DFT results

DFT (r2SCAN) gives a (110) slab of tetragonal copper tantalum oxide (Cu₆TaO₈) (space group I422) a surface energy per unit area of 0.74 J m-2.

DFT (r2SCAN) predicts that trigonal tungsten rhenium platinum carbide (W₆Re₂PtC₇) (space group P3̄m1) has a total magnetic moment per atom of 0.00 μ_B/atom.

DFT (r2SCAN) predicts that rhombohedral ordered Hf₀.₇₅Ti₀.₂₅C (space group R3̄m) has a total magnetic moment per atom of 0.00 μ_B/atom.

DFT (r2SCAN) predicts that the cubic Y-Cu-Au compound YCu₄Au (110) surface (space group F4̄3m) has a surface energy per unit area of 1.63 J m-2.

DFT (r2SCAN) gives hexagonal indium titanium nitride (InTi₄N₃) (space group P6₃/mmc) a formation enthalpy of -1.60 eV atom⁻¹.

DFT (r2SCAN) gives orthorhombic vanadium tungsten oxide (V₂W₃O₁₂) (space group Pbcn) a mass per unit volume of 4.93 g/cm^3, an energy relative to the most stable decomposition products of 38 meV atom⁻¹ and an E_coh per atom of 6.36 eV atom⁻¹.

DFT (r2SCAN) gives the rhombohedral Be₃B₂O₃N₂ (112̄0) surface (space group R3m) an ionization potential of 5.17 eV.

DFT (r2SCAN) gives SrLa2IrO6 (space group P21/c) a largest local moment of 0.49 μB, a magnetisation μ_0M of 0.00 T and an energy of the lowest non-ferromagnetic order relative to the ferromagnetic state of -1 meV per magnetic atom.

r2SCAN+rVV10 predicts that a (001) slab of tetragonal potassium thorium iridium silicide (KThIr₃Si₃) (space group P4/nmm) has a work function Φ of 2.35 eV.

DFT (r2SCAN) predicts that rhombohedral Ga₃O₇P (space group R3m) has an average volume per atom of 11.1 Å³ per atom. Experiment gives it a volume of 10.98 Å³/atom (293 K, diffraction).

DFT (r2SCAN) gives ScTi8O6 (space group P-3m1) (remark: the magnetic order is undecided) a total magnetic moment per atom of 0.00 μ_B/atom.

r2SCAN+U gives YBi2SbO6 (space group P2/c) a mass per unit volume of 7.06 g/cm^3.

r2SCAN+rVV10 gives Cm3TaO7 (space group Cmcm) an average volume per atom of 14.1 Å³ per atom.

hybrid DFT (HSE06) predicts that monoclinic AlLiSi₂N₄ (space group Pc) has a theoretical lowest direct bandgap of 6.30 eV.

r2SCAN+U gives orthorhombic CoBa₂SbO₆ (space group Amm2) (remark: the crystal is unstable) an O₂ release energy of 1.09 eV per molecule.

DFT (r2SCAN) gives monoclinic zinc beryllium selenide (ZnBe₂Se₃) (space group Cc) a bulk modulus of 74 GPa.

r2SCANh gives Ba9As2Se6 (space group Cmcm) a theoretical electronic band gap of 1.74 eV.

DFT (r2SCAN) gives ThAgAsO (space group R-3m) a lowest antisite pair formation energy of 3.14 eV.

DFT (r2SCAN) gives α-MoSi2 (space group I4/mmm) a total magnetic moment per atom of 0.00 μ_B/atom.

HSEsol predicts that cubic Bi₇Ag₈TlCs₁₆Br₄₈ (space group Fm3̄m) has a formation enthalpy of -1.23 eV atom⁻¹.

r2SCAN+U gives rhombohedral barium nickel oxide (BaNi₄O₈) (space group R3̄m) a bulk modulus of 98 GPa.

DFT (r2SCAN) predicts that VRu3 (space group P63/mmc) has an average volume per atom of 13.4 Å³ per atom.

DFT (r2SCAN) gives a (101̄) slab of monoclinic TaSb₂ (tantalum diantimonide) (space group C2/m) a surface energy per unit area of 0.89 J m-2.

r2SCAN+rVV10 gives the triclinic WY₂Ca₄O₈F₄ (001) surface (space group P1̄) a surface energy per unit area of 0.84 J m-2.